Computed values

With PBE+D3(BJ), we obtain for CdPTe3 [No. 12] a calculated E_g (direct) of 0.543 eV.
Calculations on AlAs4Ga6P3 [No. 160] with RPBE yield a calculated E_g (direct) of 1.189 eV.
With HSE06@PBE, we obtain for F6Pb2Zn [No. 71] a calculated E_g (direct) of 5.469 eV.
With DFT (PBEsol), we obtain for tetragonal strontium magnesium tungstate a calculated E_g (direct) of 3.048 eV. Experimentally, it has an optical gap of 3.6 eV (at room temperature, from the onset of optical absorption).
Calculations on CdTe3Zn2 [No. 119] (+3% shear strain between [001] and [110]) with HSEsol yield a calculated E_g (direct) of 1.821 eV.
Calculations on wurtzite BP [P63mc] with HSE06@PBE yield a calculated E_g (direct) of 3.597 eV. Experiment gives BP (F-43m) a smallest direct gap of 4.25 eV (film, photo- and electroreflectance).
With HSE06@PBE, we obtain for AlGa3N4 [No. 215] a calculated E_g (direct) of 3.402 eV. When AlGa3N4 (alloy, P63mc) is measured, the band gap is 3.95 eV (film, 106 nm, 300 K, spectroscopic ellipsometry).
Calculations on W3MoS2Se6 [P3m1] with HSE06@PBE yield a calculated E_g (direct) of 1.689 eV.
Calculations on CsLiOS [No. 156] (on the lattice of RbLiSO) with PBE+SOC yield a calculated E_g (direct) of 1.080 eV.
With HSE06@PBE, we obtain for F4NaP [No. 63] (on the lattice of NaBF4) a calculated E_g (direct) of 4.484 eV.
With DFT (r2SCAN), we obtain for CdS (cadmium monosulfide) [No. 216] (on the lattice of CdSe) a calculated E_g (direct) of 1.220 eV. As measured, unstrained CdS (hexagonal, P63mc) has a band gap of 2.53 eV.
Calculations on Al5As2PSb2 [No. 160] (on the lattice of Ga5PAs2Sb2) with DFT (PBEsol) yield a calculated E_g (direct) of 0.593 eV.